First-principles data

[r2SCAN+rVV10 shifted to the HSE06 gap] NpCl2F2 (space group P-1, triclinic): onset of direct absorption at 1 per μm = 3.35 eV, theoretical onset above band gap = 0.05 eV, onset of direct absorption at 10 per μm = 4.68 eV, direct absorption at 589 nm = 0.00 per μm, efficiency of an ideal solar cell 0.5 μm thick by direct absorption = 1.3 %
[r²SCAN] GaMg2Sr8 (space group C2/m, monoclinic): net moment = 0.08 μB per atom
[r²SCAN] Ni12TbB6 (space group R-3m, rhombohedral): nearest neighbours (Ni–B) = 2.02 Å, nearest neighbours (Tb–Ni) = 3.04 Å
[r²SCAN] Fe2TaSc2 (space group Cmmm, orthorhombic) (remark: elastically unstable): density = 7.29 g/cm³
[HSE] LiBa3SbO6 (space group R-3c): theoretical least direct gap = 5.12 eV, theoretical band gap with spin-orbit coupling = 4.89 eV, theoretical least direct gap with spin-orbit coupling = 5.10 eV
[r²SCAN] TaAlO4 (space group I4_1md, tetragonal): mean Bader charge (Al) = 2.60 e, mean Bader charge (Ta) = 3.06 e, mean Bader charge (O) = -1.42 e
[r2SCAN+U+rVV10] CdNiCl4 (space group C2/m): electron mass within layers = 4.8 m_e, electron density of states mass = 14 m_e, effective density of conduction states at 300 K = 1.2e+21 per cm³, distance to the next conduction band of its spin = 0.03 eV, hole mass = 2.8 m_e, hole mass within layers = 2.5 m_e
[r²SCAN] Sc2Pd5Sn (space group Pbam): energy of formation = -0.83 eV per atom
[r²SCAN] GaAg5 (space group C2/m, monoclinic): elastic constant (C11) = 142 GPa, elastic constant (C12) = 83.2 GPa, elastic constant (C13) = 74.2 GPa, elastic constant (C22) = 143 GPa, elastic constant (C23) = 73.7 GPa, elastic constant (C33) = 152 GPa
[r²SCAN] Pd2IrPa (space group P4/mmm, tetragonal): volume = 17.2 Å³ per atom
[r2SCAN+U] Tl2Cu2NiF6 (space group C2/m): net moment = 0.00 μB per atom
[r2SCAN+rVV10] C3H4N2S (space group Pbca, orthorhombic): volume = 10.2 Å³ per atom [experiment: volume = 10.63 Å³/atom (100 K, diffraction)]
[r²SCAN] WTh3N6 (space group Cmc2_1, orthorhombic): volume = 16.2 Å³ per atom
[r2SCAN+rVV10] Rb3Nb2AsSe11 (space group Cc): hole mass (along [10−1]) = 2.2 m_e, hole mass (along b) = 23 m_e, hole mass (at 23° from [101]) = 26 m_e
[r2SCAN+rVV10] La8AuAs3Te4 (space group R-3m): nearest neighbours (La–As) = 3.05 Å, nearest neighbours (La–Au) = 3.08 Å, nearest neighbours (La–Te) = 3.25 Å
[r2SCAN shifted to the HSE06 gap] RbLiLu2O4 (space group Cmcm): refractive index at 589 nm (along a) = 1.91, refractive index at 589 nm (along b) = 1.88, refractive index at 589 nm (along c) = 1.89
[r2SCAN+U] PuAl2CeO6 (space group C2, monoclinic): net moment = 0.60 μB per atom
[r2SCAN+rVV10 shifted to the HSE06 gap] C6H13Cl2CoN5O4 (space group P-1, triclinic): onset of direct absorption at 1 per μm = 3.04 eV, theoretical onset above band gap = 0.00 eV, onset of direct absorption at 10 per μm = 5.02 eV, direct absorption at 589 nm = 0.00 per μm, efficiency of an ideal solar cell 0.5 μm thick by direct absorption = 3.1 %
[r²SCAN] Cs2TlYF6 (space group Fm-3m): field gradient Vzz (Cs) = 0.00 ×10²¹ V/m², field gradient Vzz (Tl) = 0.00 ×10²¹ V/m², field gradient Vzz (Y) = 0.00 ×10²¹ V/m², field gradient Vzz (F) = 0.61 ×10²¹ V/m², field gradient's asymmetry (F) = 0.00
[r²SCAN] AuMgGd (space group P-62m, hexagonal): mean Bader basin volume (Gd) = 20.0 Å³, mean Bader basin volume (Mg) = 8.0 Å³, mean Bader basin volume (Au) = 41.2 Å³
[r2SCAN+rVV10 shifted to the HSE06 gap] PbK2GeCl6 (space group R3, rhombohedral): refractive index at long wavelengths = 1.89, electronic permittivity = 3.59, refractive index at 589 nm = 1.97, birefringence at long wavelengths = 0.039, birefringence at 589 nm = 0.046, Abbe number = 16
[r2SCAN+U+rVV10] RhCo2KCl8 (space group R-3, rhombohedral): volume = 23.4 Å³ per atom
[r²SCAN] CaLaPt2P2 (space group P-3m1): resistivity times mean free path along worst axis = 645 ×10⁻¹⁶ Ω m²
[r²SCAN] Sr7Pt3 (space group Pnma): states at Fermi level with spin-orbit coupling = 0.50 per eV per atom
[r²SCAN] KLiZnP2O7 (space group Pmc21): mean Bader basin volume (K) = 21.9 Å³, mean Bader basin volume (Li) = 3.0 Å³, mean Bader basin volume (Zn) = 10.8 Å³, mean Bader basin volume (P) = 2.9 Å³, mean Bader basin volume (O) = 17.0 Å³
[r2SCAN shifted to the HSE06 gap] GaAgLa2S5 (space group Cmc2_1, orthorhombic): theoretical onset above band gap = 0.11 eV, onset of direct absorption at 10 per μm = 3.40 eV, direct absorption at 589 nm = 0.00 per μm, efficiency of an ideal solar cell 0.5 μm thick by direct absorption = 16.6 %
[r²SCAN] Al4PdSi (space group I4_1/amd, tetragonal): mean Bader charge (Pd) = -3.88 e, mean Bader charge (Al) = 1.69 e, mean Bader charge (Si) = -2.89 e
[r²SCAN] In7Ni4Ca3 (space group C2/m, monoclinic): colour CIELAB (L*) = 82, colour CIELAB (a*) = 0.00, colour CIELAB (b*) = 5, colour CIELAB (C*) = 5
[r²SCAN] Na2SrNpO4 (space group P2/m): net moment = 0.38 μB per atom
[r2SCAN+rVV10] PbFCl-type CaIF: distance to the next valence band = 0.00 eV
[HSE] GaCuBaF6 (space group C2, monoclinic): theoretical band gap = 3.38 eV
[r²SCAN] Al3AuV4 (space group Immm, orthorhombic): electrons per atom (filled shells, V 3d) = 4.0, band centre from the Fermi level (filled shells, V 3d) = -1.41 eV, electrons per atom (filled shells, Au 5d) = 9.5, band centre from the Fermi level (filled shells, Au 5d) = -5.83 eV, electrons per atom (filled shells, Al 3p) = 2.4, band centre from the Fermi level (filled shells, Al 3p) = -3.62 eV